Computed values

DFT-PBEsol predicts that a slab model of the (100) surface of Ta₃Ga₂ (about 10 Å thick, with Cd for the outermost Ga) has an electronic density of states near the Fermi level (within about 0.2 eV) of 0.796 states/eV per atom.

DFT-PBEsol predicts that PdNiSi₂ (0 1 0) (space group Pmmn) (6.6 Å film) has an electronic density of states near the Fermi level (within about 0.2 eV) of 0.309 states/eV per atom.

optB88-vdW predicts that the (110) surface of tetragonal WSi2 (space group I4/mmm) (11.3 Å film) has an electronic density of states near the Fermi level (within about 0.2 eV) of 0.465 states/eV per atom.

DFT-PBE gives IrPtSi2 (space group P21/m) an electronic density of states near the Fermi level (within about 0.2 eV) of 0.130 states/eV per atom.

DFT-PBE predicts that FeB-type YPt (0 1 0) (space group Pnma) (4.5 Å film) has an electronic density of states near the Fermi level (within about 0.2 eV) of 0.589 states/eV per atom.

DFT-PBEsol gives the (10-10) face of NiAl (nickel monoaluminide) (space group R-3m) (4.7 Å film) an electronic density of states near the Fermi level (within about 0.2 eV) of 0.703 states/eV per atom.

DFT-PBEsol gives dhcp aluminum (space group P6₃/mmc) an electronic density of states near the Fermi level (within about 0.2 eV) of 0.401 states/eV per atom and a Fermi velocity averaged over the Fermi surface of 12.99 10⁵ m/s.

DFT-PBEsol predicts that orthorhombic copper diselenide (0 1 0) (9.3 Å film) has an electronic density of states near the Fermi level (within about 0.2 eV) of 0.519 states/eV per atom.

DFT-PBE gives B1 niobium carbide (0 0 1) (13.4 Å film) an electronic density of states near the Fermi level (within about 0.2 eV) of 0.342 states/eV per atom.

DFT (r2SCAN) predicts that the (101) surface of Ni2TlSe2 (space group I4/mmm) (3.7 Å film) has an electronic density of states near the Fermi level (within about 0.2 eV) of 0.702 states/eV per atom.

DFT (r2SCAN) gives RuIr (1 1 0) (space group P4/mmm) (5.7 Å film) an electronic density of states near the Fermi level (within about 0.2 eV) of 1.388 states/eV per atom.

DFT (r2SCAN) predicts that MgMnGe (space group P4/nmm) has an electronic density of states near the Fermi level (within about 0.2 eV) of 0.503 states/eV per atom, a spin polarisation of the electronic states near the Fermi level of 2.94 % and a maximum local spin moment of 3.228 Bohr magnetons. In experiments on it, the ordered moment is 2.9 μB (powder, for Mn, 2 K, neutron diffraction).

DFT (r2SCAN) gives a slab model of the (110) surface of Au₅Ag (about 8 Å thick ({210} on the underlying cubic axes), with Pt for the outermost Au) (remark: doubtful) an electronic density of states near the Fermi level (within about 0.2 eV) of 0.324 states/eV per atom.

DFT-PBE predicts that Mo₃Sn (space group P6₃/mmc) has an electronic density of states near the Fermi level (within about 0.2 eV) of 0.642 states/eV per atom.

DFT (r2SCAN) predicts that Au₂InGa₂ (0001) (space group P6₃/mmc) (19.7 Å film) (remark: doubtful) has an electronic density of states near the Fermi level (within about 0.2 eV) of 0.392 states/eV per atom.

PBE+D3(BJ) gives a sheet of ZrVS2Se2 (space group Pm) (1 layer) an electronic density of states near the Fermi level (within about 0.2 eV) of 0.490 states/eV per atom, a spin polarisation of the electronic states near the Fermi level of 79.77 % and a maximum local spin moment of 1.126 Bohr magnetons.

DFT (r2SCAN) gives ordered Cs₀.₂₅Rb₀.₇₅ (1 1 0) (space group Fm-3m) (8.0 Å film) (remark: doubtful: the k-mesh, or the interpolation on it, may be too coarse) an electronic density of states near the Fermi level (within about 0.2 eV) of 0.973 states/eV per atom.

DFT-PBE predicts that PdPtTe₂ (11-20) (space group P-3m1) (6.3 Å film) has an electronic density of states near the Fermi level (within about 0.2 eV) of 0.429 states/eV per atom.

DFT (r2SCAN) predicts that the (0 0 1) face of Au (gold) (space group Fm-3m) (6.2 Å film) has an electronic density of states near the Fermi level (within about 0.2 eV) of 0.353 states/eV per atom.

DFT (r2SCAN) predicts that the (001) surface of B19 MoIr (space group Pmma) (14.4 Å film) has an electronic density of states near the Fermi level (within about 0.2 eV) of 0.824 states/eV per atom.

DFT-PBE gives TaW (space group Cmmm) an electronic density of states near the Fermi level (within about 0.2 eV) of 0.717 states/eV per atom and a Fermi velocity averaged over the Fermi surface of 6.565 10⁵ m/s.

DFT-PBE predicts that TiRh (11-20) (space group P-6m2) (10.0 Å film) has an electronic density of states near the Fermi level (within about 0.2 eV) of 1.279 states/eV per atom.

WC gives Ni₂Ge₃ (space group P-3m1) an electronic density of states near the Fermi level (within about 0.2 eV) of 0.549 states/eV per atom.

DFT-PBEsol predicts that CoNiSi₂ (0 0 1) (space group P2₁) (13.3 Å film) has an electronic density of states near the Fermi level (within about 0.2 eV) of 0.479 states/eV per atom.

DFT-PBEsol gives TiVGe₂Si₂ (1 0 0) (space group C2) (8.3 Å film) an electronic density of states near the Fermi level (within about 0.2 eV) of 0.651 states/eV per atom.

RPBE gives MoFeAl (1 0 0) (space group I4mm) (4.2 Å film) (remark: doubtful) an electronic density of states near the Fermi level (within about 0.2 eV) of 1.213 states/eV per atom.

DFT-PBEsol predicts that Nb₃V₂N₅ (0 1 0) (space group Amm2) (7.1 Å film) has an electronic density of states near the Fermi level (within about 0.2 eV) of 0.573 states/eV per atom.

DFT (LDA) predicts that TiNbC₂ (11-20) (space group R-3m) (9.3 Å film) has an electronic density of states near the Fermi level (within about 0.2 eV) of 0.381 states/eV per atom.

PBE+D4 predicts that Na₂Au (1 0 1) (space group I4/mcm) (8.8 Å film) has an electronic density of states near the Fermi level (within about 0.2 eV) of 0.303 states/eV per atom.

DFT (r2SCAN) gives the (0 0 1) face of MnAs (manganese arsenide) (space group Pnma) (11.9 Å film) an electronic density of states near the Fermi level (within about 0.2 eV) of 0.516 states/eV per atom, a spin polarisation of the electronic states near the Fermi level of -20.18 % and a maximum local spin moment of 3.532 Bohr magnetons.

DFT-PBE gives C40 tantalum disilicide (space group P6₄22) an electronic density of states near the Fermi level (within about 0.2 eV) of 0.367 states/eV per atom.

optB88-vdW predicts that TiPtSe₂Te₂ (space group Pm) has an electronic density of states near the Fermi level (within about 0.2 eV) of 0.198 states/eV per atom.